Simulation summary

Hf2ZrWSi4 (Pmm2)
functional: LAK
density of states N(E) averaged over approximately E$_{F}$ ± 0.2 eV: 0.436 states/eV per atom

NbMoS$_{4}$ (R3m, rhombohedral)
functional: DFT (LDA)
density of states N(E) averaged over approximately E$_{F}$ ± 0.2 eV: 0.416 states/eV per atom

WMo2ReS8, sheet, -2.4% biaxial strain in its plane
functional: GFN1-xTB (tight binding)
density of states N(E) averaged over approximately E$_{F}$ ± 0.2 eV: 0.352 states/eV per atom
energy relative to the unstrained structure: 12.55 meV per atom
average in-plane stress (tensile positive): -2.690 N/m

Zr2AgCuSi4 (P-4m2), +1% uniaxial strain along [110]
functional: DFT-PBEsol
density of states N(E) averaged over approximately E$_{F}$ ± 0.2 eV: 0.400 states/eV per atom
energy relative to the unstrained structure: 1.199 meV per atom
σ$_{uniaxial}$ (tensile > 0): 2.363 GPa

Ta2WCN2 (Amm2), -3% uniaxial strain along [010]
functional: r2SCAN+rVV10
density of states N(E) averaged over approximately E$_{F}$ ± 0.2 eV: 0.121 states/eV per atom
energy relative to the unstrained structure: 15.81 meV per atom
σ$_{uniaxial}$ (tensile > 0): -14.81 GPa

Zr$_{2}$WHfSe$_{8}$, ultrathin sheet
functional: DFT (LDA)
remark: doubtful: the average over energy may be far from the value at the Fermi level itself, and can even change the other way
density of states N(E) averaged over approximately E$_{F}$ ± 0.2 eV: 0.533 states/eV per atom

theta-Ga$_{2}$Cu, lattice fixed to that of Al$_{2}$Cu
functional: DFT-PBE
density of states N(E) averaged over approximately E$_{F}$ ± 0.2 eV: 0.337 states/eV per atom

titanium(III) nitride (TiN), under biaxial strain of +1.5% in the (001) plane
functional: DFT (LDA)
density of states N(E) averaged over approximately E$_{F}$ ± 0.2 eV: 0.420 states/eV per atom
mean magnitude of the group velocity on the Fermi surface: 7.053 10⁵ m/s

WNb$_{2}$C$_{3}$ (P-3m1, trigonal), (0001) biaxial strain, ε$_{∥}$ = +2%, ε$_{⊥}$ = 0
functional: vdW-DF2
density of states N(E) averaged over approximately E$_{F}$ ± 0.2 eV: 0.443 states/eV per atom

calcite-type titanium(III) borate (R-3c, rhombohedral)
functional: DFT (LDA)
density of states N(E) averaged over approximately E$_{F}$ ± 0.2 eV: 0.662 states/eV per atom
spin polarization near E$_{F}$: 99.00 %
largest atomic spin magnetic moment: 0.889 μ_B

Ti$_{3}$Ni$_{3}$Al$_{2}$ (Pm, monoclinic), +1% uniaxial deformation along [001]
functional: DFT-PBE
density of states N(E) averaged over approximately E$_{F}$ ± 0.2 eV: 0.882 states/eV per atom

NbTeF$_{2}$ (P4/mmm, tetragonal), (001) biaxial strain, ε$_{∥}$ = +3.6%, ε$_{⊥}$ = 0
functional: DFT (r2SCAN)
density of states N(E) averaged over approximately E$_{F}$ ± 0.2 eV: 0.691 states/eV per atom
mean magnitude of the group velocity on the Fermi surface: 3.964 10⁵ m/s
energy relative to the unstrained structure: 36.38 meV per atom
average in-plane stress (tensile positive): 6.832 GPa

Ag$_{2}$Cu$_{2}$Al$_{3}$ (I4mm, tetragonal)
functional: WC
density of states N(E) averaged over approximately E$_{F}$ ± 0.2 eV: 0.201 states/eV per atom

FeNiB2 (Amm2)
functional: DFT-PBEsol
density of states N(E) averaged over approximately E$_{F}$ ± 0.2 eV: 0.423 states/eV per atom
mean magnitude of the group velocity on the Fermi surface: 3.219 10⁵ m/s
spin polarization near E$_{F}$: 6.73 %
largest atomic spin magnetic moment: 1.129 μ_B

Zr$_{6}$AgGa$_{2}$ (P-62m, hexagonal), lattice fixed to that of Zr$_{6}$CoGa$_{2}$
functional: DFT-PBEsol
density of states N(E) averaged over approximately E$_{F}$ ± 0.2 eV: 0.985 states/eV per atom

ThZn$_{4}$C$_{4}$ (I4/m, tetragonal), lattice fixed to that of ThAl$_{4}$C$_{4}$
functional: DFT (r2SCAN)
density of states N(E) averaged over approximately E$_{F}$ ± 0.2 eV: 0.711 states/eV per atom
c$_{11}$: 184.8 GPa
c$_{12}$: 142.3 GPa
c$_{13}$: 132.1 GPa
c$_{33}$: 261.4 GPa
c$_{44}$: 8.80 GPa

AlCoPtNi (Pmmm), -2% uniaxial strain along [001]
functional: DFT-PBE
density of states N(E) averaged over approximately E$_{F}$ ± 0.2 eV: 1.001 states/eV per atom
mean magnitude of the group velocity on the Fermi surface: 2.405 10⁵ m/s
spin polarization near E$_{F}$: -60.92 %
largest atomic spin magnetic moment: 1.280 μ_B

L12 La3In (Pm-3m), -1% biaxial strain in the (110) plane
functional: DFT (r2SCAN)
density of states N(E) averaged over approximately E$_{F}$ ± 0.2 eV: 1.358 states/eV per atom
energy relative to the unstrained structure: 1.385 meV per atom
average in-plane stress (tensile positive): -0.747 GPa

CoCuAl$_{2}$ (P4/mmm, tetragonal), +3% uniaxial deformation along [001]
functional: DFT-PBE
density of states N(E) averaged over approximately E$_{F}$ ± 0.2 eV: 0.386 states/eV per atom
mean magnitude of the group velocity on the Fermi surface: 5.358 10⁵ m/s
spin polarization near E$_{F}$: 5.85 %
largest atomic spin magnetic moment: 0.461 μ_B
energy relative to the unstrained structure: 2.347 meV per atom
σ$_{uniaxial}$ (tensile > 0): 2.083 GPa

Pt$_{4}$AgCuIn$_{2}$ (P4/mmm, tetragonal), -1.5% uniaxial deformation along [110]
functional: DFT (LDA)
density of states N(E) averaged over approximately E$_{F}$ ± 0.2 eV: 0.242 states/eV per atom
energy relative to the unstrained structure: 2.488 meV per atom
σ$_{uniaxial}$ (tensile > 0): -3.411 GPa

LaTi2SbO6 (Cm), at 8 GPa
functional: DFT-PBE
density of states N(E) averaged over approximately E$_{F}$ ± 0.2 eV: 0.138 states/eV per atom

Mn2Co2N (P4/mmm), +2% biaxial strain in the (110) plane
functional: WC
density of states N(E) averaged over approximately E$_{F}$ ± 0.2 eV: 1.253 states/eV per atom
spin polarization near E$_{F}$: -11.21 %
largest atomic spin magnetic moment: 1.875 μ_B

PbCr2SiO6 (P4mm), on the lattice of PbCr2GeO6
functional: DFT (r2SCAN)
density of states N(E) averaged over approximately E$_{F}$ ± 0.2 eV: 0.335 states/eV per atom
spin polarization near E$_{F}$: 100 %
largest atomic spin magnetic moment: 2.390 μ_B

PtNiSi$_{2}$ (Pmc2$_{1}$, orthorhombic), under biaxial strain of +1% in the (010) plane
functional: DFT-PBEsol
density of states N(E) averaged over approximately E$_{F}$ ± 0.2 eV: 0.232 states/eV per atom

Li$_{4}$Cd$_{2}$CS$_{2}$ (P4/mmm, tetragonal), at a pressure of 1.5 GPa
functional: PBE+D3
remark: doubtful
density of states N(E) averaged over approximately E$_{F}$ ± 0.2 eV: 0.217 states/eV per atom

CoNi$_{2}$Mn (P2/m, monoclinic)
functional: DFT (LDA)
density of states N(E) averaged over approximately E$_{F}$ ± 0.2 eV: 1.619 states/eV per atom
mean magnitude of the group velocity on the Fermi surface: 2.173 10⁵ m/s
spin polarization near E$_{F}$: 5.76 %
largest atomic spin magnetic moment: 1.912 μ_B

ThCr2Si2-type YIr$_{2}$Si$_{2}$
functional: SCAN
density of states N(E) averaged over approximately E$_{F}$ ± 0.2 eV: 0.297 states/eV per atom

Ta$_{2}$NbGe$_{3}$ (P-3m1, trigonal)
functional: rSCAN
density of states N(E) averaged over approximately E$_{F}$ ± 0.2 eV: 0.618 states/eV per atom

D023 ZrAl3 (I4/mmm)
functional: WC
density of states N(E) averaged over approximately E$_{F}$ ± 0.2 eV: 0.273 states/eV per atom

NbWMoSi$_{6}$ (Imm2, orthorhombic), at a pressure of 4 GPa
functional: DFT (r2SCAN)
density of states N(E) averaged over approximately E$_{F}$ ± 0.2 eV: 0.231 states/eV per atom

Pb$_{3}$C$_{2}$Ge (I-4m2, tetragonal)
functional: revPBE
remark: doubtful
density of states N(E) averaged over approximately E$_{F}$ ± 0.2 eV: 0.467 states/eV per atom

L12 Fe$_{3}$Pt (Pm-3m, cubic)
functional: DFT (r2SCAN)
density of states N(E) averaged over approximately E$_{F}$ ± 0.2 eV: 0.952 states/eV per atom
mean magnitude of the group velocity on the Fermi surface: 3.024 10⁵ m/s
spin polarization near E$_{F}$: -74.27 %
largest atomic spin magnetic moment: 3.062 μ_B
expt.: ordered moment 2.7 μB (for Fe)